PBEsol gives Ba2ZrTiO6 (Fm-3m) (+2% biaxial strain in the (001) plane) a crystallographic density Dx of 6.099 g/cm^3, an average nearest-neighbor distance ⟨dNN⟩ of 2.179 Å, a minimum first-shell distance around Zr of 2.079 Å, a d_max from Zr to its first coordination shell of 2.131 Å and a lattice strain perpendicular to the (001) planes of -1.143 %.

PET-OMAD-S (machine-learned potential) predicts that ordered ZnSe0.25Te0.75 (P3m1, #156) (remark: without LO-TO splitting) has a maximum zone-center phonon frequency (no LO-TO splitting) of 218 cm⁻¹.

PBEsol gives ordered PbS0.5Se0.5 (P4/mmm, #123) (+2% axial strain in the [001] direction) an a-axis length of 4.241 Å, a cell length c of 6.124 Å, a crystallographic density Dx of 7.921 g/cm^3, an average nearest-neighbor distance ⟨dNN⟩ of 2.999 Å, a minimum first-shell distance around S of 2.999 Å and a d_max from S to its first coordination shell of 3.062 Å.

PBE+D3(BJ) gives VW2NbS8 (Pmm2, #25) (+1% axial strain in the [100] direction) a net spin moment of 0.11 μB/atom.

MACE-MPA-0 (machine-learned potential) predicts that LiBiO3 (R-3, #148) has a volume of 13.0 Å^3/atom.

HSE06@PBE gives HfSiC2 (R3m) a calculated electronic band gap of 2.07 eV.

PBE gives Mn (Im-3m, #229) (remark: not the ground state) a compression modulus of 236 GPa. Experimentally, Mn (α, I-43m) has a bulk modulus of 120 GPa.

PET-OMAD-S (machine-learned potential) predicts that L12 PdCu3 (Pm-3m, #221) ((111) in-plane biaxial strain of +2%) has a volume of 12.5 Å^3/atom. Experimentally, unstrained PdCu3 (Pm-3m) has a volume of 12.56 Å³/atom (diffraction).

PBE+D4 gives Cd2Zn2S3Se (P3m1, #156) (+1% axial strain in the [0001] direction) a strain energy per atom of 0.591 meV atom⁻¹ and a σ (uniaxial, tension positive) of 0.884 GPa.

PBE gives calcite-type ScBO3 an a-axis length of 4.801 Å, a cell length c of 15.47 Å, a crystallographic density Dx of 3.347 g/cm^3, an average nearest-neighbor distance ⟨dNN⟩ of 1.540 Å, a minimum first-shell distance around O of 1.388 Å and a d_max from O to its first coordination shell of 1.388 Å. Experiment gives it a = 4.76, c = 15.3 Å (G0_1 type) and a density of 3.45 g/cm³ (calcite type).

PBE predicts that CaTl3 (Pm-3m, #221) (remark: doubtful) has a mean carrier speed at the Fermi energy of 8.379 10⁵ m/s.

PBE+D3(BJ) predicts that SbVS4 (P6_3/mmc, #194) (alternating spin-up and spin-down (0001) planes) has a volume of 19.4 Å^3/atom.

MACE-MPA-0 (machine-learned potential) predicts that KCeTiO4 (P4/nmm, #129) has a volume of 14.5 Å^3/atom.

PBEsol gives Co2Ir2GeSi3 (Pm, #6) an enthalpy of formation of -0.60 eV atom⁻¹.

LDA predicts that In2GaAlSb4 (Pmm2) has a lowest zone-center optical phonon frequency (negative if imaginary) of 41.76 cm⁻¹.

PBEsol gives PTaO4 (Cmmm, #65) (+3% axial strain along [010] at fixed cross-section) a lowest zone-center optical phonon frequency (negative if imaginary) of 170.3 cm⁻¹.